DFT results

K4BeP2 in R-3m by PBE => volume 33 Å³/atom; vs observed: volume = 32.36 Å³/atom (diffraction)
Sm2WSiO8 in I-4m2, temperature: 1200 by PET-OMat corrected by r2SCAN, by classical dynamics at 300 K => linear thermal expansion at 300 K in dynamics under a potential corrected by DFT 4.3 10⁻⁶/K
Cu$_{3}$LiSi in Fm$\bar{3}$m, cubic by r2SCAN => density 6.00 g/cm³, energy above competing phases 50 meV/atom, cohesive energy 3.72 eV/atom, states at Fermi level 0.28 per eV per atom
BaP$_{2}$Rh$_{2}$ in I4/mmm, tetragonal by r2SCAN => volume 20 Å³/atom
Cl$_{6}$O$_{2}$Se$_{2}$ in P$\bar{1}$, triclinic by r2SCAN+D4 => formation energy -0.5 eV/atom
Ge$_{2}$K$_{2}$O$_{7}$Pb$_{2}$ in P$\bar{3}$, trigonal by r2SCAN => volume 18 Å³/atom
AlCsI$_{4}$ in I4$_{1}$/a, tetragonal by HSE06 => calculated least direct gap 4.21 eV
O$_{6}$SbSnTl in P4$_{2}$nm, tetragonal by r2SCAN+rVV10 => shear modulus 73 GPa, Young's modulus 195 GPa
Ca2MgWO6 in P21/c by r2SCAN => shear modulus 86.9 GPa, Young's modulus 219 GPa
Ni$_{3}$Si$_{4}$Zr$_{2}$ in Cmce, orthorhombic by PBE => volume 14 Å³/atom
Ti2In in I4/mmm by r2SCAN => net magnetic moment 0.0 μB/atom
Mn2Hg15O3 in C2/m by r2SCAN => formation energy -0.5 eV/atom
AlIn$_{3}$N$_{4}$ (010) surface in Pmn2$_{1}$, orthorhombic, against: water by r2SCAN => semilocal ionisation energy 5.44 eV, semilocal electron affinity 4.47 eV
CaInRh$_{2}$ in Fm$\bar{3}$m, cubic by r2SCAN => volume 18 Å³/atom
CTaTc$_{3}$ in Pm$\bar{3}$m, cubic by r2SCAN => volume 13 Å³/atom
Ag$_{2}$CdGeS$_{4}$ in I$\bar{4}$2m, tetragonal by r2SCAN => net magnetic moment 0.0 μB/atom
BiBrPt in P2$_{1}$3, cubic by r2SCAN+rVV10 => formation energy -0.1 eV/atom
MnGeO4 in I41md, transition: Néel by r2SCAN+U+rVV10 fit to orders => Curie-Weiss temperature by the fit to orders -72 K
BiClFeS$_{2}$ in Pnma, orthorhombic by r2SCAN => largest atomic moment 3.43 μB, magnetisation 0.00 T, lead of parallel spins over the best other order -39 meV per magnetic atom
Cr2VO6 in P21/c by r2SCAN+U => volume 10 Å³/atom
BiO$_{2}$ in C2/c, monoclinic by PBE => density 8.47 g/cm³, energy above competing phases 28 meV/atom, cohesive energy 3.90 eV/atom
Ti2Ru4SiB in P4/mmm by r2SCAN => density 8.82 g/cm³, energy above competing phases 204 meV/atom, cohesive energy 6.27 eV/atom, states at Fermi level 0.51 per eV per atom
Fe(OH)$_{3}$·H$_{2}$O in Pc, monoclinic by r2SCAN+U+rVV10 => largest atomic moment 4.00 μB, magnetisation 0.00 T, lead of parallel spins over the best other order -111 meV per magnetic atom
Ba2CdAs2 in I4/mmm by r2SCAN => net magnetic moment 0.0 μB/atom
AlI$_{5}$Mn in C2/c, monoclinic by r2SCAN+U+rVV10 => spin polarisation of a current along its best direction 0.0 %, largest altermagnetic splitting 0.00 eV, mean altermagnetic splitting 0.000 eV, lead of the best altermagnetic order over the best other -0.3 meV per magnetic atom
CrFe$_{3}$O$_{6}$ in Cm, monoclinic by r2SCAN+U => largest atomic moment 3.90 μB, magnetisation 0.21 T, lead of parallel spins over the best other order -190 meV per magnetic atom
F$_{3}$Li$_{2}$MnO in C2/m, monoclinic by r2SCAN+U => formation energy -2.8 eV/atom
KNiO$_{2}$ in Pmmn, orthorhombic by r2SCAN+rVV10 => largest atomic moment 1.72 μB, magnetisation 0.00 T
AgBS3 in P21/c by HSE06 => calculated band gap 2.4 eV
permingeatite (Cu$_{3}$SbSe$_{4}$) by r2SCAN => formation energy -0.2 eV/atom; vs observed: formation enthalpy = -178 kJ/mol (at 298 K, by electromotive force measurements)
CeIn$_{2}$Pt in Cmcm, orthorhombic by r2SCAN => density 10.07 g/cm³, energy above competing phases 13 meV/atom, cohesive energy 4.46 eV/atom, states at Fermi level 0.65 per eV per atom
NaNiF3 in Pnma by r2SCAN+rVV10 => largest atomic moment 1.69 μB, magnetisation 0.00 T, lead of parallel spins over the best other order -64 meV per magnetic atom; vs observed: ordered moment = 2.2 μB (perovskite, for Ni, neutron diffraction); NaNiF3 (phase not stated): saturation moment per atom = 0.0118 μB (in a saturating field, 77 K, weak ferromagnetic moment of canted antiferromagnet)